rhombohedral perovskite CrLaO3 | PET-OMat-S (machine-learned potential) (remark: not the ground state) | atomic volume 12.2 A^3/atom [measured: volume 11.79 Å³/atom (diffraction)]
SiGe9 (I-4m2, #119), ε_[110] = -1.6%, uniaxial | r2SCAN0 | calculated energy gap 1.54 eV
InNaCs2I4 (P2/m, #10), +3% biaxial strain in (001), no Poisson relaxation | r2SCANh | calculated minimum direct band gap 3.778 eV
Zr3S2SeTe3 (Cm, #8), 6 GPa | HSE06+D3(BJ) | atomic volume 22.7 A^3/atom
NbLu3N4 (Cmmm, #65) | optB86b-vdW | density of electronic states g(E) within roughly 0.2 eV on either side of the Fermi level 0.255 states/eV per atom
ZnIr2V (P4/mmm, #123) | MACE-MPA-0 (machine-learned potential) (remark: without LO-TO splitting) | highest phonon wavenumber at q = 0 (without LO–TO splitting) 241 cm-1
CaLaIr (I4mm) | PBEsol | formation energy -0.36 eV per atom
ZrTaCGe (P-6m2, #187), fixed HfZrCGe cell | TM | density of electronic states g(E) within roughly 0.2 eV on either side of the Fermi level 0.564 states/eV per atom
Ga2Ag2Mg2Se3S3 (P1, #1) | r2SCAN+D3(BJ) | atomic volume 23.2 A^3/atom
Ga2CS (P-4m2), on the lattice of Al2CS | TASK | calculated energy gap 1.08 eV
Zn2CdS3 (Cc, #9) | Stillinger-Weber (force field) | atomic volume 21.4 A^3/atom
Cd3MgTe4 (Amm2, #38) | r2SCAN | static εr 9.7